Simulation summary

According to r2SCAN meta-GGA, NiAs-type beryllium telluride (at a pressure of 5 GPa) has a lattice constant a of 3.771 Å, a c of 5.917 Å, a crystal density of 6.226 g cm⁻³, a mean nearest-neighbour distance of 2.632 Å, a distance from tellurium to the closest atom in its first coordination shell of 2.632 Å and a d_max from Te to its first coordination shell of 2.632 Å. In experiments on BeTe (zincblende, F-43m) at ambient pressure, the density is 5.09 g/cm³ (calculated density).
According to r2SCAN meta-GGA, Mo5Ti3 (P4/mmm, no. 123) has a lattice constant a of 3.142 Å, a c of 12.71 Å, a crystal density of 8.252 g cm⁻³ and a mean nearest-neighbour distance of 2.694 Å.
According to r2SCAN+D3(BJ), CH3Cl3Sn (Pnma, no. 62) (at a pressure of 6 GPa) has a lattice constant a of 5.920 Å, a b-axis length of 8.521 Å, a c of 9.308 Å, a crystal density of 3.397 g cm⁻³, a mean nearest-neighbour distance of 1.680 Å and a distance from carbon to the closest atom in its first coordination shell of 1.078 Å. In experiments on CH3Cl3Sn (Pnma), a = 6.411, b = 9.564, c = 10.637 Å (293 K, diffraction, on the paper's own axes).
At the r2SCAN meta-GGA level, AlMnB (C2/m, no. 12) (+3.6% biaxial strain parallel to (001)) shows a lattice constant a of 7.802 Å, a b-axis length of 3.033 Å, a c of 5.445 Å, a crystal density of 4.782 g cm⁻³, a mean nearest-neighbour distance of 1.990 Å and a distance from aluminum to the closest atom in its first coordination shell of 2.183 Å.
At the HSE06 hybrid DFT level, BaCO3 (Pmmn) shows a lattice constant a of 5.284 Å, a b-axis length of 5.512 Å, a c of 4.625 Å, a crystal density of 4.864 g cm⁻³ and a mean nearest-neighbour distance of 1.588 Å. Experiment gives BaCO3 (witherite, Pnma) a density of 4.3 g/cm³.
According to r2SCAN+D3(BJ), PtHfSe4 (P1, no. 1) has a lattice constant a of 7.176 Å, a b-axis length of 7.189 Å, a c of 11.59 Å, a crystal density of 8.096 g cm⁻³ and a mean nearest-neighbour distance of 2.544 Å.
At the rev-vdW-DF2 level, CrCu2Se4 (Fmm2, no. 42) shows a lattice constant a of 7.634 Å, a b-axis length of 7.637 Å, a c of 10.47 Å, a crystal density of 5.385 g cm⁻³ and a mean nearest-neighbour distance of 2.310 Å.
At the r2SCAN+D3(BJ) level, C4H4N8 (P21/c) (at 2 GPa) shows a lattice constant a of 7.291 Å, a b-axis length of 5.088 Å, a c of 8.960 Å, a crystal density of 1.859 g cm⁻³, a mean nearest-neighbour distance of 1.185 Å and a distance from nitrogen to the closest atom in its first coordination shell of 1.247 Å. Experiment gives C4H4N8 (P21/c) a = 7.488, b = 5.266 Å (single crystal, 93 K, single-crystal X-ray diffraction, on the paper's own axes).
According to HSE06 hybrid DFT, Lu3O4Br (P4/mmm) has a lattice constant a of 3.852 Å, a c of 8.953 Å, a crystal density of 8.360 g cm⁻³ and a mean nearest-neighbour distance of 2.324 Å.
At the HSE06 hybrid DFT level, Sn2SrRb2S4 (C2/m, no. 12) (+2% biaxial strain parallel to (001)) shows a lattice constant a of 18.21 Å, a b-axis length of 4.215 Å, a c of 8.358 Å, a crystal density of 3.605 g cm⁻³, a mean nearest-neighbour distance of 2.763 Å and a distance from sulfur to the closest atom in its first coordination shell of 2.502 Å.
At the HSE06+D3 level, PdZrHfS6 (P1, no. 1) (-2% biaxial strain parallel to (010)) shows a lattice constant a of 3.357 Å, a b-axis length of 6.148 Å, a c of 9.689 Å, a crystal density of 5.046 g cm⁻³, a mean nearest-neighbour distance of 2.311 Å and a distance from palladium to the closest atom in its first coordination shell of 2.322 Å.
According to r2SCAN meta-GGA, Pd3Au4FeMn (P1, no. 1) has a lattice constant a of 3.973 Å, a b-axis length of 4.904 Å, a c of 8.413 Å, a crystal density of 14.21 g cm⁻³ and a mean nearest-neighbour distance of 2.757 Å.
According to r2SCAN+D3(BJ), Nb2TaS3Se3 (P3m1, no. 156) has a lattice constant a of 3.425 Å, a c of 18.25 Å, a crystal density of 6.266 g cm⁻³ and a mean nearest-neighbour distance of 2.512 Å.
According to r2SCAN meta-GGA, In2CdTe2 (P21/m) has a lattice constant a of 6.717 Å, a b-axis length of 4.301 Å, a c of 10.98 Å, a crystal density of 6.323 g cm⁻³, a mean nearest-neighbour distance of 2.941 Å and an angle β between the conventional lattice vectors a and c of 98.44 deg.
According to r2SCAN meta-GGA, V2HfSiC4 (P3m1, no. 156) (at a pressure of 8 GPa) has a lattice constant a of 3.292 Å, a c of 9.897 Å, a crystal density of 6.375 g cm⁻³, a mean nearest-neighbour distance of 1.919 Å, a distance from silicon to the closest atom in its first coordination shell of 1.821 Å and a d_max from Si to its first coordination shell of 1.974 Å.
At the DFT (PBEsol) level, TiCr2Te2Se2 (Cm, no. 8) (-0.5% [100] uniaxial strain) shows a lattice constant a of 13.54 Å, a b-axis length of 3.710 Å, a c of 6.656 Å, a crystal density of 6.413 g cm⁻³, a mean nearest-neighbour distance of 2.565 Å and a distance from titanium to the closest atom in its first coordination shell of 2.544 Å.
At the r2SCAN+D3(BJ) level, Mo3NbS8 (Imm2, no. 44) shows a lattice constant a of 3.215 Å, a b-axis length of 24.37 Å, a c of 5.571 Å, a crystal density of 4.849 g cm⁻³ and a mean nearest-neighbour distance of 2.410 Å.
At the r2SCAN meta-GGA level, Zn4Ni2ScY5 (C2/m, no. 12) (+3% biaxial strain parallel to (001)) shows a lattice constant a of 10.21 Å, a b-axis length of 7.140 Å, a c of 7.524 Å, a crystal density of 5.585 g cm⁻³, a mean nearest-neighbour distance of 2.896 Å and a distance from scandium to the closest atom in its first coordination shell of 2.951 Å.
According to r2SCAN meta-GGA, In2Al3N5 (C2/m) (+2% biaxial strain in the (001) plane) has a lattice constant a of 10.27 Å, a b-axis length of 3.103 Å, a c of 7.561 Å, a crystal density of 6.101 g cm⁻³, a mean nearest-neighbour distance of 2.052 Å and a distance from aluminum to the closest atom in its first coordination shell of 1.961 Å.
At the HSE06 hybrid DFT level, chalcopyrite-type zinc germanium phosphide shows a lattice constant a of 5.471 Å, a c of 10.74 Å, a crystal density of 4.133 g cm⁻³, a mean nearest-neighbour distance of 2.342 Å, a distance from zinc to the closest atom in its first coordination shell of 2.379 Å and a d_max from Zn to its first coordination shell of 2.379 Å. When it is measured, a = 5.465, c = 10.709 Å (single crystal, as-grown, stoichiometric melt, X-ray diffraction) and the density is 4.17 g/cm³ (chalcopyrite).
According to r2SCAN+rVV10, MoTa2S4Se2 (P-6m2, no. 187) (+3% biaxial strain parallel to (0001)) has a lattice constant a of 3.421 Å, a c of 19.14 Å, a crystal density of 6.369 g cm⁻³, a mean nearest-neighbour distance of 2.514 Å, a distance from sulfur to the closest atom in its first coordination shell of 2.492 Å and a d_max from S to its first coordination shell of 2.499 Å.
At the r2SCAN meta-GGA level, Ni7Fe3 (C2/m, no. 12) shows a lattice constant a of 12.76 Å, a b-axis length of 3.533 Å, a c of 4.964 Å, a crystal density of 8.781 g cm⁻³, a mean nearest-neighbour distance of 2.463 Å and an angle β between the conventional lattice vectors a and c of 102.1 deg.
According to r2SCAN meta-GGA, Pd3V2 (I4/mmm, no. 139) (+3% [110] uniaxial strain) has a lattice constant a of 2.718 Å, a c of 19.27 Å, a crystal density of 9.832 g cm⁻³, a mean nearest-neighbour distance of 2.632 Å, a distance from palladium to the closest atom in its first coordination shell of 2.617 Å and a d_max from Pd to its first coordination shell of 2.903 Å.
According to r2SCAN meta-GGA, ordered In0.125Al0.875As (Pmm2, no. 25) has a lattice constant a of 4.051 Å, a b-axis length of 8.106 Å, a c of 11.45 Å, a crystal density of 3.989 g cm⁻³ and a mean nearest-neighbour distance of 2.464 Å.